Calculated properties

Na2Be4(B2O5)(BO3)2 [P1] by r²SCAN → lattice constant a 8.838 Å, lattice constant b 12.719 Å, lattice constant c 15.224 Å, cell angle α 90.01 degrees, cell angle γ 69.59 degrees
InSb2S4Cl [C2/m] by HSE06 → lattice constant a 20.453 Å, lattice constant c 11.926 Å, cell angle β 119.90 degrees [expt.: a = 19.877, b = 3.852, c = 11.484 Å (293 K, X-ray diffraction, on the paper's own axes)]
Cs2Cd3Te4 [Ibam] by rVV10 → lattice constant a 6.817 Å, lattice constant b 13.313 Å, lattice constant c 15.517 Å [expt.: a = 6.667, b = 13.01, c = 15.39 Å (diffraction, on the paper's own axes)]
anti-ReO3 copper nitride by PBEsol → lattice constant a 3.770 Å [expt.: a = 3.82 Å (anti-ReO3)]
spinel cadmium indium sulfide by r²SCAN → lattice constant a 10.912 Å [expt.: a = 10.854 Å (powder X-ray diffraction)]
CrVO4-type indium vanadate by AM05 → lattice constant a 5.738 Å, lattice constant b 8.611 Å, lattice constant c 6.665 Å [expt.: a = 5.765, b = 8.542, c = 6.592 Å (on the paper's own axes)]
EuIrGe3 [I4mm] by r²SCAN+D3 → lattice constant a 4.400 Å, lattice constant c 10.008 Å [expt.: a = 4.43, c = 10.041 Å (tetragonal BaNiSn3-type, powder XRD)]
rhombohedral bismuth by r²SCAN+rVV10 → lattice constant a 4.520 Å, lattice constant c 12.042 Å [expt.: a = 4.55, c = 11.86 Å (trigonal)]
Cr2O3 (chromia) [R-3c] by PBE → lattice constant a 4.939 Å, lattice constant c 13.817 Å [expt.: a = 4.958 Å (corundum, 298 K)]
cubic strontium titanate by r²SCAN0 → lattice constant a 3.881 Å [expt.: a = 3.907 Å (cubic)]
tetragonal LaC2 [I4/mmm] by MS2 → lattice constant a 3.926 Å, lattice constant c 6.549 Å [expt.: a = 3.93, c = 6.57 Å (CaC2 type)]
seligmannite PbCuAsS3 by rev-vdW-DF2 → lattice constant a 7.674 Å, lattice constant b 8.082 Å, lattice constant c 8.754 Å [expt.: a = 7.636, b = 8.081, c = 8.747 Å (diffraction, on the paper's own axes)]
chalcopyrite copper aluminum disulfide by vdW-DF-cx → lattice constant a 5.283 Å, lattice constant c 10.483 Å [expt.: a = 5.323 Å]
jeppeite (potassium hexatitanate) by HSE06 → lattice constant a 15.647 Å, lattice constant b 3.775 Å, lattice constant c 9.107 Å, cell angle β 100.11 degrees
α-sodium iridate by r²SCAN+D4 → lattice constant a 5.460 Å, lattice constant b 9.437 Å, lattice constant c 5.519 Å, cell angle β 109.64 degrees [expt.: a = 5.427, b = 9.395, c = 5.614 Å (monoclinic honeycomb, single crystal, x-ray diffraction, on the paper's own axes)]
Pb4(BO3)2(SO4) [P21/c] by BEEF-vdW → lattice constant a 7.134 Å, lattice constant b 16.292 Å, lattice constant c 9.849 Å, cell angle β 109.85 degrees